DFT results

Task: estimate the DFT (LDA) result for intermetallic Zr₃Sc₃Ru₂Pt₄ in I4/mmm, No. 139.
Answer: average volume per atom 17 Å3/atom

Task: estimate the DFT-HSE06 result for InTaO₄ (indium tantalum oxide) in P2₁/c, No. 14.
Answer: average volume per atom 12 Å3/atom
Measurements on InTaO4 (P2/c) find a volume of 11.98 Å³/atom (diffraction).

Q: What does DFT-r2SCAN give for AlPO₂S₂ in P1, No. 1?
A: The average volume per atom is 19 Å3/atom.

Task: estimate the rev-vdW-DF2 result for Nb₂S (niobium sulfide) in P4/nmm, No. 129 (+3% uniaxial strain parallel to [110]).
Answer: average volume per atom 17 Å3/atom